DFT results

When the (11-20) facet of PtYP (space group #187) (10.2 Å thick) is calculated with LDA, the computed band gap is 0.0 eV.

When Ba2SiO4 (space group P21/m) is calculated with HSE12s, the computed band gap is 6.2 eV.

When the (110) surface of In2PSb (space group I-42d) (6.6 Å film) is calculated with HSE06, the computed band gap is 0.9 eV.

When Ag2Ca4Sr (space group #11) is calculated with HSE06, the computed band gap is 0.0 eV.

When SnTi2PbO6 (space group #38) is calculated with N12, the computed band gap is 1.3 eV.

We ran HSE06 on AuAgK2SeS (space group #8) and found that its computed band gap is 1.2 eV.

In experiments on SiO2 (P3221), the band gap is 9.0 eV (quartz, approximate). We ran HSEsol on α-quartz SiO2 and found that its computed band gap is 7.7 eV.

When the (010) facet of Sn5Se4 (space group #14) (11.4 Å thick) is calculated with r²SCAN, the computed band gap is 0.2 eV.

When the (100) facet of AlCu2BSe4 (space group #82) (8.1 Å thick) is calculated with PBEsol (remark: doubtful: the cells may differ in a second way, such as a distortion that only some of them made, so their differences needn't come from the stated change), the computed band gap is 1.1 eV.

When monoclinic NbAlO4 is calculated with mTASK, the computed band gap is 4.8 eV.

When ordered Ta1.5Nb0.5Mn (space group #123) is calculated with OFR2, the computed band gap is 0.0 eV.

When the (100) surface of Ta2PtPd4 (space group C2/m) (8.9 Å film) is calculated with HSE06, the computed band gap is 0.0 eV.

When GaAlNi2Ca (space group #22) is calculated with HSE12, the computed band gap is 0.0 eV.

We ran optPBE-vdW on the (110) surface of CaScSe2 (space group P4/mmm) (5.6 Å film) and found that its computed band gap is 0.0 eV.

When the (100) facet of ZrScSi (space group #129) (12.0 Å thick) is calculated with SOGGA, the computed band gap is 0.0 eV.

Experimentally, GeO2 (amorphous) has an optical gap of 5.63 eV. When beta-quartz GeO2 (space group P6222) is calculated with HSE06, the computed band gap is 5.2 eV.

When the (100) surface of Ba2SnBi2 (space group Cmc21) (4.7 Å film) is calculated with HISS, the computed band gap is 1.4 eV.

When the (010) surface of CaAg3Ga3 (space group P21/m) (10.9 Å film) is calculated with PBEsol, the computed band gap is 0.0 eV.

We ran LDA on a (110)-oriented film of Ir4Cr (t_film ≈ 8 Å, surface ∥ parent {210}_cubic, outermost Ir → Ni) and found that its computed band gap is 0.0 eV.

We ran PBEsol+DMFT on CdAl5Mn (space group #40) and found that its computed band gap is 0.0 eV.

We ran r2SCAN+SOC on the (010) facet of AlZn2Ba2 (space group #12) (4.9 Å thick) and found that its computed band gap is 0.0 eV.

We ran WC on Cd4Se3S (space group P-43m) and found that its computed band gap is 0.5 eV.

When the (010) facet of Bi2Mn2Ca (space group #11) (8.1 Å thick) is calculated with r²SCAN (remark: not the ground state), the computed band gap is 0.0 eV.

We ran HSE06 on Sr2CsSbO5 (space group #71) and found that its computed band gap is 4.2 eV.

When a sheet of PdSeICl (space group P-1) (2 layers) is calculated with SCAN+rVV10 (remark: doubtful: the cells may differ in a second way, such as a distortion that only some of them made, so their differences needn't come from the stated change), the computed band gap is 1.2 eV.

When Cd4BeTe5 (space group #44) is calculated with r2SCAN+D3(BJ)+SOC, the computed band gap is 1.2 eV.

We ran r²SCAN on the (100) surface of Cu8In (space group I4/mmm) (15.5 Å film) and found that its computed band gap is 0.0 eV.

When bulk LaVO4 (monoclinic monazite, P21/c) is measured, the band gap is 3.4 eV (powder, 300 K, diffuse reflectance). We ran HSE06 on the (100) surface of LaVO4 (space group P4/nbm) (5.7 Å film) and found that its computed band gap is 4.9 eV.

We ran HSE06 on La2Si2O7 (space group #96) and found that its computed band gap is 6.2 eV.

We ran HSE06 on the (100) facet of Pt5W (space group #65) (3.9 Å thick) and found that its computed band gap is 0.0 eV.

We ran HSE06 on the (010) facet of Mo2Si3C5 (space group #44) (15.3 Å thick) and found that its computed band gap is 0.0 eV.

When HgIr3La2 (space group #166) is calculated with optB88-vdW, the computed band gap is 0.0 eV.